{"formula": "Y₃Sc₇ (010)", "sg": "C2/m", "case": "7.0 Å film", "xc": "GGA-PBEsol", "surface energy [J/m2]": 1.19}
{"formula": "Rb2LiLuCl6", "sg": "Fm-3m", "case": "Se substituting for Cl, 16.7% Se", "xc": "DD-r2SCANH", "remark": "doubtful: the cells may be in different spin or electronic states, so their differences needn't come from the stated change", "calculated widest gap near the Fermi level [eV]": 4.389, "calculated gap between filled and empty levels [eV]": 0.000}
{"formula": "Mn₃Ir₄Ga", "sg": "Pmmm", "case": "neutral Heᵢ, 32-atom cell, from the pure elements", "xc": "GGA-PBEsol", "remark": "doubtful", "formation energy [eV]": 4.92}
{"formula": "CuAu-ordered copper indium sulfide", "sg": "P4̄m2", "xc": "GW (G0W0 from HSE06)", "calculated widest gap near the Fermi level [eV]": 0.753, "calculated gap between filled and empty levels [eV]": 0.753, "experiment": "CuInS2 (chalcopyrite, I-42d): band gap 1.55 eV (single crystal, optical absorption)"}
{"formula": "InAl2P2As", "sg": "P63mc", "case": "Ge substituting for As, 1 in 8", "xc": "HSE06 hybrid DFT", "remark": "doubtful: it includes the strain energy of another functional's geometry", "substitution energy [eV]": 1.56}
{"formula": "ordered Mg₀.₄Cd₀.₂Zn₀.₄Se (100)", "sg": "Imm2", "case": "8.2 Å film", "xc": "HSE06 hybrid DFT", "electron affinity [eV]": 3.49}
{"formula": "Zr2Ir3PtSi4", "sg": "P-4m2", "case": "neutral Zr interstitial, 30-atom cell, from the pure elements", "xc": "PET-OMat-S (machine-learned potential)", "formation energy [eV]": 4.51}
{"formula": "Cr₂Rh₃Pt₄ (001)", "sg": "C2/m", "case": "7.6 Å film", "xc": "r2SCAN meta-GGA", "remark": "not the ground state; doubtful", "calculated band gap [eV]": 0.00}
{"formula": "Pb₄SnSe₄Te (010)", "sg": "Cm", "case": "6.5 Å film", "xc": "MACE-MPA-0 (machine-learned potential)", "surface energy [J/m2]": 0.36}
{"formula": "Sc₂In₃GaN₆ (100)", "sg": "C2/m", "case": "4.8 Å film", "xc": "r2SCAN meta-GGA", "mean distance to the nearest neighbour [Å]": 2.128, "distance between the film's outermost nuclei [Å]": 3.483, "shortest distance between two atoms [Å]": 2.047}
{"formula": "Zr5Te6", "sg": "P-3m1", "xc": "HSE06 hybrid DFT", "density of states within about 0.4 eV of the Fermi level [states/eV per atom]": 0.435}
{"formula": "TiSnPt₂Se₈", "sg": "P3m1", "xc": "r2SCAN meta-GGA", "density of states within about 0.4 eV of the Fermi level [states/eV per atom]": 0.192}
{"formula": "arsenic pentasulfide", "sg": "C2/c", "xc": "r2SCAN+D3(BJ)", "formation energy [eV/atom]": -0.14, "experiment": "As2S5 (phase not stated): formation enthalpy -146 kJ/mol (298 K)"}
{"formula": "Ba₂TaN₃ (001)", "sg": "C2/c", "case": "6.6 Å film", "xc": "HSE12s", "remark": "doubtful: it includes the strain energy of another functional's geometry", "surface energy [J/m2]": 0.71}
{"formula": "stibnite Sb2S3", "sg": "Pnma", "case": "V substituting for Sb (3-fold site), 1 in 16", "xc": "GGA-PBEsol", "remark": "doubtful: it includes the strain energy of another functional's geometry", "substitution energy [eV]": -0.81}
{"formula": "Cd3ZnSTeSe2", "sg": "Amm2", "xc": "GGA-PBEsol", "formation energy [eV/atom]": -0.48}
{"formula": "ordered Si₀.₅Sn₀.₅ (001)", "sg": "I2₁3", "case": "7.1 Å film, hydrogen-capped", "xc": "HSEsol", "calculated band gap [eV]": 0.65}
{"formula": "TiV2N", "sg": "P4/nmm", "case": "neutral N vacancy, 32-atom cell", "xc": "HSE06 hybrid DFT", "density of states within about 0.4 eV of the Fermi level [states/eV per atom]": 0.643}
{"formula": "Pt₂CuGa (100)", "sg": "I4/mmm", "case": "4.0 Å film", "xc": "MS-PBEl", "work function [eV]": 4.96}
{"formula": "ordered Cd₀.₅Hg₀.₂₅Zn₀.₂₅S", "sg": "P1", "case": "neutral Va_S (next to 1 Cd, 2 Hg and 1 Zn), 32-atom cell, from the pure elements", "xc": "GGA-PBEsol", "formation energy [eV]": 1.86}
{"formula": "LaRhGa", "sg": "P4/nmm", "xc": "HSE12s", "calculated band gap [eV]": 0.00}
{"formula": "LaCuIn", "sg": "P31m", "case": "Mg_In, 1 in 9", "xc": "BLYP", "remark": "doubtful: it includes the strain energy of another functional's geometry", "substitution energy [eV]": 0.18}
{"formula": "HfPd₂Si₂ (100)", "sg": "I4/mmm", "case": "7.8 Å film", "xc": "r2SCAN meta-GGA", "mean distance to the nearest neighbour [Å]": 2.439, "distance between the film's outermost nuclei [Å]": 6.234, "shortest distance between two atoms [Å]": 2.286}
{"formula": "Sr₂CaPdAl₃Ge₂", "sg": "Amm2", "xc": "DFT-LDA", "formation energy [eV/atom]": -0.64}
{"formula": "ordered Mg₀.₄Cd₀.₆S₀.₂Se₀.₈", "sg": "Cm", "case": "neutral Va_Se (site 2 of 4), 30-atom cell", "xc": "HSE06 hybrid DFT", "calculated widest gap near the Fermi level [eV]": 2.239, "calculated gap between filled and empty levels [eV]": 2.239}
{"formula": "La₆In₂CO", "sg": "Fm3̄m", "case": "Cl_C, 1 in 4", "xc": "r2SCAN meta-GGA", "lattice constant a [Å]": 10.39, "mean distance from the doped site to its 6 nearest neighbours [Å]": 2.776, "change in volume per atom [%]": 1.433}
{"formula": "Ba6Pt2PdAu", "sg": "R3", "case": "neutral Pd-on-Pt antisite (site 1 of 2), 30-atom cell", "xc": "r2SCAN meta-GGA", "mean outward shift of the defect site's first shell of neighbours [Å]": 0.044, "largest shift of a host atom [Å]": 0.051}
{"formula": "ZrPtAl", "sg": "P6̄2c", "xc": "DFT-LDA", "remark": "doubtful: the average over energy may be far from the value at the Fermi level itself, and can even change the other way", "density of states within about 0.4 eV of the Fermi level [states/eV per atom]": 0.478}
{"formula": "FeNi2", "sg": "P-62m", "xc": "HSE06 hybrid DFT", "remark": "doubtful: the cells may be in different spin or electronic states, so their differences needn't come from the stated change", "density of states within about 0.4 eV of the Fermi level [states/eV per atom]": 0.335, "spin polarisation near the Fermi level [%]": -33.57, "largest spin moment on one atom [μB]": 3.258}
{"formula": "La₂YRhPd₂Sn₃ (010)", "sg": "Amm2", "case": "13.1 Å film", "xc": "HSE06 hybrid DFT", "remark": "doubtful: it includes the strain energy of another functional's geometry", "surface energy [J/m2]": 1.12}
{"formula": "YVN₂ (112̄0)", "sg": "P6₃/mmc", "case": "6.1 Å film", "xc": "r2SCAN meta-GGA", "surface energy [J/m2]": 1.87}
{"formula": "ordered Ge₀.₅Si₀.₅O₂", "sg": "P2₁/c", "case": "neutral Va_O (next to 1 Ge and 2 Si), 36-atom cell, from the pure elements", "xc": "rSCAN", "remark": "doubtful: it includes the strain energy of another functional's geometry", "formation energy [eV]": 5.79}